Simulation summary

Formula & Symmetry & System & Functional & Remark & Result & measured \\
\hline
trigonal In$_2$CCl$_2$ & P$\bar{3}$m1 & - & TM & doubtful: the gap is so narrow that the bands may be crossed or inverted & calculated band gap E$_g$ 0.1 eV & - \\
tetragonal Ca$_2$AgIn & P4/mmm & - & TPSS & - & volume 27 A^3/atom & - \\
rhombohedral Sc$_6$YBiO$_{12}$ & R$\bar{3}$ & - & rVV10 & - & hole effective mass (harmonic mean over directions) 1.957 m_e & - \\
trigonal Mg$_3$Cd$_3$Se$_2$Te$_4$ & P3m1 & - & DFT (r2SCAN) & - & m$_e$* 0.16 m_e & - \\
rhombohedral Ga$_3$VO$_7$ & R3m & - & PET-OMat-S (machine-learned potential) & - & volume 12 A^3/atom & - \\
cubic Zr$_3$TaN & Pm$\bar{3}$m & - & hybrid DFT (HSE06) & - & volume 18 A^3/atom & - \\
cubic barium disilicide & - & biaxially strained by -2% in the (111) plane & hybrid DFT (HSE06) & - & volume 24 A^3/atom & unstrained BaSi2 (P-3m1): volume = 25.20 Å³/atom (diffraction) \\
tetragonal ordered Cs$_{0.5}$Rb$_{0.5}$SrAs & P4mm & - & DFT-PBEsol & doubtful & average electronic part of the relative permittivity 6.287; mean long-wavelength refractive index 2.507 & - \\